First-principles data

In experiments on Be (P63/mmc), the volume is 8.11 Å³/atom (diffraction). When Be (beryllium) (P6$_3$/mmc, hexagonal) is calculated with SevenNet-l3i5 (machine-learned potential), the cell volume per atom is 7.9 Å³ per atom.
When L12 Pd3Pt (Pm-3m) is calculated with DFT (PBEsol), the cell volume per atom is 14.6 Å³ per atom.
When Pt4TeS3 (I-42m) is calculated with DFT-LDA, the cell volume per atom is 19.8 Å³ per atom.
We ran PET-OMAD-S (machine-learned potential) on LaAgSb2 (P4/nmm) and found that its cell volume per atom is 25.5 Å³ per atom.
Experimentally, GaPd2Sc (Fm-3m) has a volume of 15.97 Å³/atom (diffraction). When GaPd$_2$Sc (Fm-3m, cubic) is calculated with DFT-LDA, the cell volume per atom is 15.1 Å³ per atom.
When LiBaAs (P63/mmc) is calculated with PET-OMAD-S (machine-learned potential), the cell volume per atom is 26.5 Å³ per atom.
We ran PET-OMAD-S (machine-learned potential) on AlVB (Cmcm, orthorhombic) and found that its cell volume per atom is 10.7 Å³ per atom.
Experimentally, MgCO3 (R-3c) has a volume of 9.32 Å³/atom (diffraction). We ran PET-OMAD-S (machine-learned potential) on magnesite (MgCO3) (R-3c) and found that its cell volume per atom is 9.3 Å³ per atom.
In experiments on PbS (Fm-3m), the volume is 26.15 Å³/atom (diffraction). We ran PET-MAD-S 1.6 (machine-learned potential) on galena (PbS) (Fm-3m) and found that its cell volume per atom is 26.8 Å³ per atom.
We ran DFT (PBEsol) on gamma-molybdenum monocarbide (P-6m2, hexagonal) and found that its cell volume per atom is 10.2 Å³ per atom.
Experimentally, unstrained ScAuGe (P63mc) has a volume of 18.34 Å³/atom (diffraction). We ran r2SCAN meta-GGA on ScAuGe (P63mc) (-3% biaxial strain in the (0001) plane) and found that its cell volume per atom is 18.0 Å³ per atom.
Measurements on Na2S (Fm-3m) find a volume of 23.39 Å³/atom (diffraction). When antifluorite sodium monosulfide is calculated with r2SCAN meta-GGA, the cell volume per atom is 22.7 Å³ per atom.